Relaxed structures from a DFT study of B on Si's site in ZrSiO4 (I41/amd)

They can include metastable forms and reference structures, such as a clean host or a free molecule. Learned potentials proposed many of the starting structures, and made any amorphous part.

A periodic cell (BO64Si15Zr16, charge +2, net moment 1 μB), relaxed in HSE06 with forces of up to 0.40 eV/Å left:
96
Lattice="6.6226 -6.6226 5.988 6.6226 6.6226 5.988 -6.6226 -6.6226 5.988" pbc="T T T"
O -1.202 -1.601 2.616
O 1.186 -1.598 2.621
Si -0.01 -1.631 3.73
Zr 3.319 1.655 3.742
O 3.294 -2.871 4.155
O 3.301 -0.438 4.161
O 0.002 -2.853 4.798
O -0.045 -0.409 4.796
Zr 0.006 -4.967 5.24
Si 3.304 -1.656 5.237
O -4.547 -4.966 5.632
O -2.105 -4.967 5.66
O 2.118 -4.967 5.66
O 4.57 -4.966 5.652
O 2.113 1.655 5.688
O 4.546 1.655 5.658
O 2.089 -1.65 6.32
O 4.533 -1.665 6.307
Si -3.335 -4.967 6.728
Si 3.346 -4.967 6.729
Zr -0.01 -1.668 6.738
Zr 6.616 -1.52 6.733
Si 3.338 1.655 6.747
Zr 6.616 4.827 6.734
O -0.004 -6.185 7.143
O -0.004 -3.749 7.143
O 6.618 0.457 7.152
O 6.618 2.852 7.151
O 6.674 -5.7 7.301
O 6.676 -4.212 7.313
O -3.346 -6.179 7.811
O 3.34 -6.174 7.824
O -3.346 -3.755 7.812
O 3.34 -3.76 7.824
O 3.344 0.439 7.822
O 3.344 2.872 7.822
Zr -3.307 -8.277 8.232
Zr 3.295 -8.283 8.231
Si -0.02 -4.967 8.21
Zr 3.295 -1.651 8.231
Si 6.626 1.654 8.253
B 6.764 -4.962 8.562
O 5.421 -1.71 8.605
O 7.809 -1.714 8.61
O -1.216 -8.3 8.67
O 1.21 -8.294 8.674
O -1.216 -1.634 8.671
O 1.209 -1.64 8.674
O -1.225 -4.967 9.294
O 1.195 -4.967 9.297
O 5.508 -4.966 9.29
O 5.417 1.655 9.32
O 7.842 1.655 9.31
O 7.809 -4.969 9.402
Si -0.005 -8.295 9.748
Zr 3.225 -4.967 9.731
Si 6.613 -1.68 9.718
Si -0.005 -1.64 9.749
Zr 3.336 1.656 9.735
Zr 9.92 1.656 9.722
O 3.322 -9.486 10.145
O 3.319 -7.054 10.148
O 3.319 -2.88 10.148
O 9.924 -2.874 10.149
O 3.321 -0.447 10.146
O 9.917 -0.44 10.143
O -0.007 -7.055 10.805
O -0.007 -2.88 10.805
O 6.578 -2.902 10.785
O 6.625 -0.458 10.787
O -0.003 -9.486 10.881
O -0.003 -0.449 10.883
Zr 0.007 -11.589 11.078
Si 3.308 -8.275 11.227
Zr -0.016 -4.968 11.189
Si 3.308 -1.659 11.227
Si 9.927 -1.655 11.225
Zr 6.658 -4.967 11.308
O 2.073 -4.967 11.639
O 4.514 -4.967 11.615
O 2.076 -8.277 12.294
O 4.519 -8.281 12.313
O 2.076 -1.657 12.294
O 4.519 -1.653 12.313
O 8.712 -1.661 12.308
O 11.156 -1.647 12.295
Si 3.309 -4.967 12.708
Zr 6.613 -1.644 12.727
O 6.627 -6.191 13.141
O 6.627 -3.743 13.141
O 3.303 -6.182 13.791
O 3.303 -3.752 13.791
Zr 3.316 -8.28 14.22
Si 6.627 -4.967 14.193
O 5.418 -4.968 15.274
O 7.836 -4.967 15.274

A periodic cell (BO64Si15Zr16, charge +2, net moment 1 μB), relaxed in DD-RSH-CAM with forces of up to 0.27 eV/Å left:
96
Lattice="6.6226 -6.6226 5.988 6.6226 6.6226 5.988 -6.6226 -6.6226 5.988" pbc="T T T"
O -1.185 -1.608 2.617
O 1.185 -1.608 2.617
Si 0 -1.634 3.733
Zr 3.32 1.656 3.745
O 3.308 -2.865 4.158
O 3.309 -0.446 4.158
O 0 -2.867 4.783
O 0 -0.453 4.832
Zr 0 -4.967 5.247
Si 3.316 -1.656 5.236
O 4.545 1.655 5.649
O -4.589 -4.966 5.658
O -2.139 -4.967 5.653
O 2.14 -4.967 5.653
O 4.589 -4.966 5.658
O 2.124 1.655 5.677
O 2.115 -1.663 6.324
O 4.542 -1.65 6.3
Si -3.354 -4.967 6.727
Si 3.355 -4.967 6.727
Zr 0 -1.669 6.72
Zr 6.623 -1.471 6.729
Si 3.34 1.655 6.736
Zr 6.623 4.778 6.729
O 0 -6.175 7.136
O 0 -3.76 7.135
O 6.623 2.835 7.15
O 6.623 0.473 7.15
O 6.623 -5.604 7.307
O 6.623 -4.296 7.342
O -3.36 -6.17 7.811
O 3.36 -6.17 7.811
O -3.359 -3.764 7.811
O 3.36 -3.764 7.811
O 3.349 0.448 7.816
O 3.349 2.863 7.816
Zr -3.303 -8.275 8.231
Zr 3.304 -8.275 8.231
Si 0 -4.967 8.209
Zr 3.303 -1.659 8.231
Si 6.623 1.654 8.257
O 5.438 -1.704 8.606
O 7.808 -1.705 8.606
O -1.207 -8.298 8.665
O 1.207 -8.298 8.665
O -1.206 -1.637 8.666
O 1.207 -1.637 8.666
B 6.623 -4.949 8.774
O -1.209 -4.968 9.287
O 1.209 -4.967 9.287
O 5.417 1.655 9.313
O 7.828 1.655 9.313
O 5.468 -4.966 9.406
O 7.778 -4.966 9.406
Si 0 -8.293 9.736
Zr 3.303 -4.967 9.733
Si 6.623 -1.677 9.721
Si 0 -1.642 9.737
Zr 3.344 1.655 9.72
Zr 9.902 1.655 9.72
O 3.316 -9.488 10.146
O 3.314 -7.068 10.146
O 3.314 -2.866 10.147
O 9.932 -2.866 10.147
O 3.315 -0.446 10.146
O 9.931 -0.446 10.146
O 0 -7.057 10.791
O 0 -2.879 10.791
O 6.623 -2.859 10.82
O 6.623 -0.445 10.771
O 0 -9.48 10.869
O 0 -0.455 10.87
Zr 0 -11.59 10.989
Si 3.308 -8.278 11.224
Zr 0 -4.968 11.157
Si 3.307 -1.656 11.224
Si 9.939 -1.656 11.224
Zr 6.623 -4.969 11.307
O 2.078 -4.968 11.637
O 4.499 -4.968 11.665
O 2.081 -8.273 12.288
O 4.509 -8.286 12.312
O 2.081 -1.662 12.288
O 11.165 -1.662 12.288
O 4.508 -1.649 12.312
O 8.737 -1.649 12.312
Si 3.283 -4.968 12.724
Zr 6.623 -1.643 12.708
O 6.623 -6.184 13.13
O 6.623 -3.751 13.13
O 3.275 -6.175 13.804
O 3.275 -3.76 13.804
Zr 3.32 -8.282 14.219
Si 6.623 -4.968 14.166
O 5.422 -4.968 15.248
O 7.824 -4.968 15.248
